Simulation summary

Y$_2$Sc$_3$AlN$_6$ [#8] by revTPSS (remark: doubtful: the gap is so narrow that the bands may be inverted) => electron band mass 0.20 m₀
BaHf2O6Sr [P4/mmm, no. 123] by r2SCAN meta-GGA => electron band mass 0.49 m₀
cubic perovskite sodium magnesium fluoride by DFT (PBEsol) => electron band mass 0.55 m₀
Sc2GaN3 [P-3m1] by DFT-LDA => electron band mass 0.38 m₀
β-Si3N4 [P63/m], +3% shear strain between [11-20] and [1-100] by GFN1-xTB (tight binding) => electron band mass 1.28 m₀; vs lab value: Si3N4 (amorphous): electron mass = 0.5 m_e (film, approximate value)
Sn$_4$S$_7$Se [#8], +3% equibiaxial strain in (100), other strain components zero by PBE+D3(BJ) (remark: doubtful) => electron band mass 0.41 m₀
CuPt-ordered InAlP$_2$, -1.2% (0001) biaxial strain by DFT (PBEsol) => electron band mass 0.31 m₀
wurtzite copper(I) chloride, -1.6% uniaxial strain parallel to [1$\bar{1}$00] by GFN1-xTB (tight binding) => electron band mass 0.40 m₀; vs lab value: unstrained CuCl (F-43m): electron mass = 0.5 m_e (quoted handbook value)
Ba$_2$ZrTiO$_6$ [#123], strained +3.6% in shear between [100] and [001] by DFT (PBEsol) => electron band mass 0.67 m₀
K3TaNb2O9 [Amm2], +3% biaxial strain in the (100) plane by DFT (PBEsol) => electron band mass 0.56 m₀
WMoS4 [R3m] by GFN1-xTB (tight binding) (remark: doubtful: it relaxed to a cell whose proportions differ from the given one's by over 8%) => electron band mass 0.86 m₀
SrC$_2$N$_2$Se$_2$ [#15], uniaxial ε_[001] = -3.6%, ε$_⊥$ = 0 by PBE+D3(BJ) (remark: doubtful) => electron band mass 1.63 m₀
α-Ga2O3 [R-3c], +0.8% biaxial strain in the (0001) plane by DFT (PBEsol) => electron band mass 0.22 m₀; vs lab value: Ga2O3 (alpha (corundum, rhombohedral), R-3c): electron mass = 0.297 m_e (film, in the basal plane, infrared ellipsometry)
Cu2InGaO4 [P-3m1], +2% uniaxial strain along [0001], other dimensions held by DFT (PBE) (remark: doubtful: the gap is so narrow that the bands may be inverted) => electron band mass 0.43 m₀
β-silicon carbide, -0.75% uniaxial strain parallel to [110] by DFT (PBE) => electron band mass 0.29 m₀; vs lab value: unstrained SiC (zincblende, F-43m): electron mass = 0.31 m_e
SnSi$_3$CGe$_3$ [#8], -0.75% (001) biaxial strain by DFT (PBE) (remark: doubtful: the gap is so narrow that the bands may be inverted) => electron band mass 0.24 m₀
RbKH2 [P4/mmm] by WC => electron band mass 0.51 m₀
HgZn$_5$S$_6$ [#156] by revPBE => electron band mass 0.15 m₀
SnGe$_2$SiO$_8$ [#47] by mBJ => electron band mass 0.30 m₀
MnBi$_2$S$_4$ [#166] by DFT-LDA (remark: doubtful) => electron band mass 1.35 m₀
KBiTiO$_4$ [#129] by DFT (PBEsol) => electron band mass 0.84 m₀
antifluorite potassium selenide [#225] by DFT (PBEsol) => electron band mass 0.32 m₀
In$_4$ScAlN$_6$ [#156] by DFT (PBEsol) => electron band mass 0.12 m₀
Rb$_3$Na$_2$Br$_5$ [#139], +4.5% equibiaxial strain in (001), other strain components zero by RPBE => electron band mass 0.43 m₀
hafnium silicate [#216] by DFT (PBE) => electron band mass 0.65 m₀
YLuAl2O6 [P-3m1, trigonal], biaxial ε∥ = -1%, (10-10) plane by DFT (PBEsol) => electron band mass 0.38 m₀
Na4SeSO8 [F222], -1.2% uniaxial strain along [100] by r2SCAN+D3(BJ) => electron band mass 0.65 m₀
HZO [#7], -2% (100) biaxial strain by r2SCAN meta-GGA => electron band mass 1.74 m₀
Mg$_2$Cd$_3$Te$_5$ [#160], +2% uniaxial strain parallel to [0001] by r2SCAN meta-GGA => electron band mass 0.13 m₀
ScAlN$_2$ [#156] by DFT (PBE) (remark: doubtful) => electron band mass 1.25 m₀
Zr3Ti2O10 [I4/mmm] by WC (remark: doubtful) => electron band mass 2.16 m₀
GaAlAs$_2$ [#156] by DFT (PBE) => electron band mass 0.06 m₀